Simulation summary

formula	space group	case	experimental value	functional	remark	highest Γ-point phonon frequency [cm^-1]
θ-Al2O3	C2/m	+2% biaxial strain in the (001) plane	unstrained Al2O3 (corundum, R-3c): highest zone-centre phonon = 751 cm⁻¹ (ceramic, Raman backscattering)	r2SCAN	without LO-TO splitting	833
GaAlIn4P2As4	Cm, #8	(001)-plane biaxial strain: -0.75%	-	r2SCAN	without LO-TO splitting	361
MgLa2	Cmcm	-0.5% biaxial strain in the (001) plane	-	r2SCAN	without LO-TO splitting	199
AuHf4GeN2	P-6m2, #187	-	-	MACE-MPA-0 (machine-learned potential)	without LO-TO splitting	321
Mg2ZnCu3	R-3m	-	-	SevenNet-0 (machine-learned potential)	without LO-TO splitting	285
insoluble anhydrite (CaSO4)	-	-0.8% uniaxial strain parallel to [100]	unstrained CaSO4 (Cmcm): highest zone-centre phonon = 1160 cm⁻¹ (Raman)	PBEsol	without LO-TO splitting	1128
AlSiTe	R-3m	-	-	r2SCAN+rVV10	without LO-TO splitting	487
Ta2TiBaO8	C2/m, #12	-	-	PBEsol	without LO-TO splitting	928
SnCuZr	P63mc, #186	(0001)-plane biaxial strain: +0.5%	-	r2SCAN	without LO-TO splitting	206
Au5W	Cmmm, #65	-	-	EAM (force field)	doubtful: it relaxed to a cell whose proportions differ from the given one's by over 8%; without LO-TO splitting	127
Ga4NiMn3Lu2	C222, #21	-	-	PBEsol	not the ground state; without LO-TO splitting	300
VRu2Zn	P4/mmm	-1% uniaxial strain along [110]	-	r2SCAN	without LO-TO splitting	272
Lu10PN	P2/m, #10	-	-	r2SCAN	without LO-TO splitting	422
Ga3Al2N2P3	I-4m2	-	-	PBEsol	without LO-TO splitting	549
GaTi4SiN2	P-6m2, #187	-	-	PET-OMat-S (machine-learned potential)	without LO-TO splitting	585
AuRb3KICl2	Pm, #6	-	-	r2SCAN	without LO-TO splitting	131